{"formula": "Pt2Br3F5", "sg": "P2/c", "xc": "r2SCAN+rVV10", "volume [Å3/atom]": 18.2}
{"formula": "ZrSiBi", "sg": "P4/nmm", "xc": "a learned potential, on slabs that it relaxed and DFT didn't", "average surface energy of the equilibrium crystal shape from slabs relaxed with a machine-learned potential rather than DFT [J m-2]": 1.15, "area fraction of the dominant facet family in the Wulff shape (MLIP-relaxed slabs, no DFT relaxation) [%]": 26, "flatness of the Wulff construction from slabs optimized with a machine-learned interatomic potential and not with DFT": 1.49, "elongation of the Wulff construction from slabs optimized with a machine learning interatomic potential but not with DFT": 1, "equilibrium morphology sphericity (slabs optimised by ML potential, not by DFT)": 0.93}
{"formula": "thorium germanide ThGe", "sg": "I4_1md", "case": "(114) surface", "xc": "r2SCAN", "surface energy per unit area [J m-2]": 0.82}
{"formula": "sodium barium telluride Na2BaTe2", "sg": "P-3m1", "case": "Sb replacing Te (Sb_Te)", "xc": "the study of a defect (r2SCAN, against HSE06's band edges)", "mid-gap defect formation energy in the most favourable chemical-potential limit [eV]": 0.60}
{"formula": "intermetallic La2Ir2In", "sg": "P4/mbm", "xc": "r2SCAN", "volume [Å3/atom]": 23.8}
{"formula": "intermetallic ZrMnNi4", "sg": "F-43m", "xc": "r2SCAN", "ΔEf [eV atom⁻¹]": -0.40}
{"formula": "indium telluride In2Te5", "sg": "I4/m", "measured": "In2Te5 (C2/c): volume 35.19 Å³/atom (diffraction)", "xc": "r2SCAN+rVV10", "volume [Å3/atom]": 34.6}
{"formula": "nickel tungsten oxide NiWO4", "sg": "P2/c", "xc": "r2SCAN+U", "mass density [g/cm^3]": 7.91, "formation energy ΔEcp relative to the most competing phases [meV atom⁻¹]": -62}
{"formula": "AlBO3", "sg": "C2/c", "xc": "HSE06", "calculated minimum direct energy gap [eV]": 8.90}
{"formula": "MgNi7Ge4O16", "sg": "R-3m", "xc": "HSE06", "mass density [g/cm^3]": 5.85, "formation energy ΔEcp relative to the most competing phases [meV atom⁻¹]": -1}
{"formula": "TaAlPbSrO6", "sg": "F-43m", "xc": "r2SCAN", "ΔEf [eV atom⁻¹]": -2.90}
{"formula": "LiSbO3", "sg": "R3c", "xc": "r2SCAN+rVV10", "mass density [g/cm^3]": 5.77, "cohesive energy [eV atom⁻¹]": 4.45}
{"formula": "intermetallic AcAl3", "sg": "Cmcm", "xc": "r2SCAN", "mass density [g/cm^3]": 5.28, "formation energy ΔEcp relative to the most competing phases [meV atom⁻¹]": -31, "cohesive energy [eV atom⁻¹]": 4.01, "DOS at EF [per eV per atom]": 0.21}
{"formula": "Ag2Te3O8", "sg": "P2_1/c", "xc": "the study of doping limits (r2SCAN, against HSE06's band edges)", "p-type pinning energy relative to the VBM [eV]": 1.20}
{"formula": "Cs3AgSn4", "sg": "P-4m2", "xc": "r2SCAN+rVV10", "G-modulus [GPa]": 9, "Young's modulus [GPa]": 22}
{"formula": "(CH4)(S8)", "sg": "P4/n", "xc": "r2SCAN+D4", "volume [Å3/atom]": 19.2}